Simulation summary

zircon-type ScVO4, Zn replacing vanadium, site fraction 1/6 / DFT (PBEsol) / calculated largest spacing between adjacent energy levels near the Fermi level 2.099 eV / calculated E_LUMO − E_HOMO 0.000 eV [expt.: undoped ScVO4 (I41/amd): optical gap = 3.49 eV (77 K, lowest band of the luminescence excitation spectrum)]
InSe, ultrathin sheet / DFT (PBEsol) / directional harmonic mean hole mass ⟨1/m_h*⟩⁻¹ 3.980 mₑ
trigonal Co4Ag5Cu3 (space group No. 156) / DFT (PBEsol) / mean density of states in a window of roughly ±0.4 eV centred on E_F 0.714 states/eV per atom / spin polarization around the Fermi energy -55.18 % / largest local spin magnetic moment μ_spin 1.782 μ_B
monoclinic Pt2GaSi (space group No. 11) / PET-MAD-S 1.6 (machine-learned potential) / volume 15.6 Å3/atom
SrCO3 (space group Ama2), (110) surface, 8.0 Å film / DFT (PBEsol) / ionization potential 5.43 eV
rhombohedral HgGa4As4S (space group No. 160), (11-20) surface plane, 6.0 Å thick film / hybrid DFT (HSE06) / calculated E_g 1.25 eV
tetragonal BiTeS2O (space group No. 129) / TM / mean density of states in a window of roughly ±0.4 eV centred on E_F 0.176 states/eV per atom
tetragonal ZnCN2 (space group No. 122), Hg replacing Zn, site fraction 1/12 / r²SCAN+D4 / energy of substitution 2.58 eV